DFT results

[r2SCAN+rVV10] TeO3 in C2/m, sheet, 3 layers: theoretical energy gap = 3.17 eV [measured: bulk TeO3 (R-3c): optical gap 3.1 eV (at an unstated temperature, by diffuse reflectance)]
[PBEsol] LaS4Tl5 in No. 12, (100) slab, thickness t = 16.6 Å: theoretical energy gap = 0.99 eV
[PBEsol0] H2In2KRbSb2 in No. 6: theoretical energy gap = 1.97 eV
[HSE06] FeCo2Pt5Ni2 in P2/m: theoretical energy gap = 0.00 eV